{"compound": "CaSi2B2O8", "space_group": "Pnma", "method": "DFT-r2SCAN", "V/N [A^3/atom]": 10.5, "observed": "volume 10.45 Å³/atom (298 K, diffraction)"}
{"compound": "Ba3PN", "space_group": "P63/mmc", "method": "r2SCAN+rVV10", "V/N [A^3/atom]": 28.9}
{"compound": "titanium iron silicide (TiFeSi)", "space_group": "Ima2", "method": "BEEF-vdW", "V/N [A^3/atom]": 13.0, "observed": "volume 13.23 Å³/atom (diffraction)"}
{"compound": "RaAl₄ intermetallic", "space_group": "I4/mmm", "method": "DFT-r2SCAN", "V/N [A^3/atom]": 24.7}
{"compound": "LiB₂PS₂", "space_group": "I4̄m2", "method": "r2SCAN+rVV10", "V/N [A^3/atom]": 13.7}
{"compound": "brucite-type Zn(OH)₂", "method": "r2SCAN+rVV10", "V/N [A^3/atom]": 7.9, "observed": "Zn(OH)2 (P212121): volume 10.72 Å³/atom (298 K, diffraction)"}
{"compound": "actinium aluminum silicide (AcAlSi)", "space_group": "Imma", "method": "DFT-r2SCAN", "V/N [A^3/atom]": 25.4}
{"compound": "Th₂Ge₂Te", "space_group": "I4/mmm", "method": "r2SCAN+rVV10", "V/N [A^3/atom]": 28.6}
{"compound": "BaIr2Al9", "space_group": "P6/mmm", "method": "DFT-r2SCAN", "V/N [A^3/atom]": 19.4}
{"compound": "Li4Pt3", "space_group": "P6/mmm", "method": "DFT-PBE", "V/N [A^3/atom]": 15.8}
{"compound": "Ba₂Pt₂Cd intermetallic", "space_group": "Immm", "method": "DFT-PBE", "V/N [A^3/atom]": 27.9}
{"compound": "RhTe4", "space_group": "P21/c", "method": "DFT-r2SCAN", "V/N [A^3/atom]": 28.6}
{"compound": "Ba₂OTe", "space_group": "R3̄m", "method": "r2SCAN+rVV10", "V/N [A^3/atom]": 30.4, "observed": "Ba2OTe (P4/nmm): volume 31.49 Å³/atom (200 K, diffraction)"}
{"compound": "LiBeP", "space_group": "P4/nmm", "method": "DFT-r2SCAN", "V/N [A^3/atom]": 13.0, "observed": "volume 13.15 Å³/atom (diffraction)"}
{"compound": "LiPO3", "space_group": "R3c", "method": "DFT-r2SCAN", "V/N [A^3/atom]": 7.2, "observed": "LiPO3 (P21/c): volume 11.91 Å³/atom (diffraction)"}
{"compound": "Th2Ir", "space_group": "P6/mmm", "method": "r2SCAN+rVV10", "V/N [A^3/atom]": 29.6}
{"compound": "mercury gallium sulfide (HgGa₂S₄)", "space_group": "I4̄", "method": "HSE06+D3", "V/N [A^3/atom]": 21.8, "observed": "volume 22.21 Å³/atom (diffraction)"}
{"compound": "NpAu2Cd2", "space_group": "C2/m", "method": "DFT-r2SCAN", "V/N [A^3/atom]": 21.9}
{"compound": "trigonal IrTe₂", "method": "DFT-r2SCAN", "V/N [A^3/atom]": 25.1, "observed": "IrTe2 (C2): volume 23.77 Å³/atom (100 K, diffraction)"}
{"compound": "KCu(OH)2", "space_group": "P21/c", "method": "r2SCAN+rVV10", "V/N [A^3/atom]": 13.0}
{"compound": "Cu", "method": "DFT-r2SCAN", "V/N [A^3/atom]": 11.4, "observed": "volume 11.81 Å³/atom (diffraction)"}
{"compound": "Pa₃Bi intermetallic", "space_group": "I4/mmm", "method": "r2SCAN+rVV10", "V/N [A^3/atom]": 24.9}
{"compound": "InTiO₂(AsO₄)", "space_group": "P1̄", "method": "DFT-r2SCAN", "V/N [A^3/atom]": 12.7}
{"compound": "Ga₁₅AlO₁₆(OH)₁₆", "space_group": "Pm", "method": "DFT-r2SCAN", "V/N [A^3/atom]": 8.2}